First-principles data

1. ilmenite-type LiO3Ta: r2SCAN+D3(BJ) volume 11 Å³/atom; vs measured: LiO3Ta (R3c): volume 10.56 Å³/atom (diffraction)
2. PPbSr (P4/nmm): MACE-MPA-0 (machine-learned potential) ΔH_f -0.7 eV atom⁻¹
3. C54 TiSi2 (Fddd), -1.2% uniaxial strain along [001]: PET-OMat-S (machine-learned potential) volume 14 Å³/atom; vs measured: unstrained TiSi2 (Fddd): volume 14.14 Å³/atom (diffraction)
4. SrCaMgAsSb (Cmc21): sX-LDA theoretical minimum vertical band gap 1.417 eV
5. Fr2I6InLu (Fm-3m): r²SCAN theoretical minimum vertical band gap 2.832 eV
6. CdGaInSe2Te2 (C2), +1.2% uniaxial deformation along [001]: GGA-PBEsol (remark: doubtful) static ε_r 12
7. Ba3SnTe4 (Pm-3m): MS-PBEl (remark: doubtful: it includes the strain energy of another functional's geometry) SnTe–BaTe mixing energy (Fm-3m endmembers as reference) 73.37 meV per atom
8. LiPPd (F-43m): SCAN ΔH_f -0.5 eV atom⁻¹
9. C54 Al2Ru: r²SCAN distance from Ru to its farthest first-shell neighbor 2.720 Å
10. C5V4W (P-6m2): GGA-PBEsol wavenumber of the lowest-lying optical phonon at the Brillouin zone centre (negative if imaginary) 80.79 1/cm
11. Cs3WO3F3 (R3): r²SCAN incompressibility 33 GPa
12. Al2CO (P-4m2): PET-OMat-S (machine-learned potential) Voigt–Reuss–Hill shear modulus 102.3 GPa, Hill-averaged Young's modulus 250.0 GPa, c11 338.9 GPa, c12 57.55 GPa, c13 111.0 GPa, c33 164.9 GPa
13. Mg6ZnO7 (R-3m), at 8 GPa: PET-OMat-S (machine-learned potential) κ_l,avg (300 K) 17.50 W/(m·K), lattice thermal conductivity perpendicular to the c axis at 300 K 20.95 W/(m·K), c-axis lattice thermal conductivity at 300 K 10.60 W/(m·K), mean κ_lat of the monoisotopic crystal at T = 300 K 18.79 W/(m·K)
14. Bi2Te3 (C2/m): r2SCAN+D3(BJ) theoretical VBM–CBM gap 0.7 eV; vs measured: Bi2Te3 (rhombohedral): band gap 0.15 eV (approximate)
15. YCdIn2 (C2/m): HSE density of states within about 0.4 eV of the Fermi energy 0.313 states/eV per atom
16. Cu3Li2Ni3 (Fmmm): DFT-LDA volume 10 Å³/atom